formula  symmetry  case  method  remark  largest spin moment on one atom [μB]  observed
TiCo<sub>2</sub>Sn  P4/mmm  (110) slab, 8.7 Å thick layer  DFT-PBEsol  doubtful  0.269  -
CrSbS<sub>3</sub>  Pnma  -  DFT (r2SCAN)  -  2.895  ordered moment 2.37 μB (for Cr, neutron powder diffraction)
CaMnOS  Cmc2<sub>1</sub>  (100) slab, 5.6 Å thick layer  HISS  not the ground state  4.187  -
BaRuCoO<sub>5</sub>  C2/c  -  GAM  doubtful: the moment doesn't fit the electron count, so bands are partly filled on this k-mesh  2.699  -
MoBiF6  R-3  (10-10) surface, 4.9 Å film  DFT-PBEsol  -  1.856  -
Cu<sub>2</sub>NiGeO<sub>5</sub>  C2/m  -  DFT (r2SCAN)  -  1.695  -
Rb<sub>2</sub>VCl<sub>3</sub>F  Immm  (100) slab, 6.3 Å thick layer  hybrid DFT (HSE06)  not the ground state  2.366  -
Ca<sub>3</sub>MnN<sub>3</sub>  Cmcm  -  r²SCAN+rVV10  -  1.656  -
Cs2CuMnI3Cl3  Fmm2  -  M06-SX  -  4.522  -
Mg<sub>2</sub>Zn<sub>5</sub>Te<sub>7</sub>  Imm2  neutral magnesium vacancy, simulation box of 28 atoms  TASK  -  0.012  -
NiCO5  P1  sheet, 2 layers  r²SCAN+rVV10  doubtful: the run may have ended in a false, metastable or unconverged electronic or spin state  1.474  -
VIr<sub>8</sub>  -  (110) slab, film thickness ~11 Å, {100}-oriented with respect to the parent cubic axes, Co in place of the outermost Ir  hybrid DFT (HSE06)  -  2.377  -
tetragonal SrWO<sub>4</sub>  -  substitutional lutetium on the strontium site, dopant: Lu, 10%  r²SCAN+rVV10  doubtful: differences from other cells or methods may come from unequal k-meshes, smearings or other settings  0.086  -
IrIn2O6  P42/mnm  -  hybrid DFT (HSE06)  -  0.500  -
CaV2O5  P21/m  -  vdW-DF-cx  -  0.894  -
K<sub>2</sub>FeCuC<sub>6</sub>N<sub>6</sub>  P-1  -  DFT (LDA)  -  0.549  -
HfFeIrGa  F-43m  (110) surface, 8.7 Å film  hybrid DFT (HSE06)  -  3.228  -
UNCl  P4/nmm  -  DFT (r2SCAN)  -  1.979  -
Mn5PtNi6  Pmmm  -  hybrid DFT (HSE06)  -  4.037  -
Tl2MnSnTe4  I-42m  -  DFT-PBEsol  not the ground state  4.261  -
MgCoF4  Cmmm  O substituting for F (next to 1 Co and 2 Mg), under +1% of biaxial strain in the (001) plane ({001} on the underlying tetragonal axes), 12.5% O  DFT-PBEsol  doubtful: the result may have an error that comes from the set-up or the analysis  2.623  -
γ-TeO<sub>2</sub>  -  substitutional vanadium on the tellurium site, substituted fraction x = 1/8  DFT (r2SCAN)  doubtful  0.750  -
CaWO<sub>4</sub>  I4<sub>1</sub>/amd  substitutional nitrogen on the oxygen site, substituted fraction x = 1/24  DFT (r2SCAN)  doubtful: differences from other cells or methods may come from unequal k-meshes, smearings or other settings  0.618  -
CaVAs2O8  C2/m  (100) surface, 12.0 Å film  DFT-PBEsol  -  0.167  -
Ta2WVS8  P3m1, trigonal  neutral antisite vanadium on the tantalum sublattice (site 1 of 2), cell size N_atoms = 36  r²SCAN+D3(BJ)  -  1.466  -
CoO  P6<sub>3</sub>mc  (10-10) slab, 7.0 Å thick layer  DFT-PBEsol  not the ground state  2.100  -
RbGeVCl6  P312  -  hybrid DFT (HSE06)  -  1.826  -
BaSrCrO<sub>4</sub>  P2<sub>1</sub>/m  (010) slab, 14.4 Å thick layer  hybrid DFT (HSE06)  -  1.613  -
KCrO<sub>2</sub>  C2/m  substitutional platinum on the chromium site, substituted fraction x = 1/8  DFT-PBEsol  -  2.720  -
CoO8Cl2  R-3  sheet, 2 layers  mBEEF  -  2.700  -
Cu2MnGeS4  Pmn21  -  r²SCAN+rVV10  -  4.286  ordered moment 4.3 μB (for Mn, neutron diffraction)
UNI  P4/nmm  freestanding sheet, 1-layer  LDA+U  -  2.001  -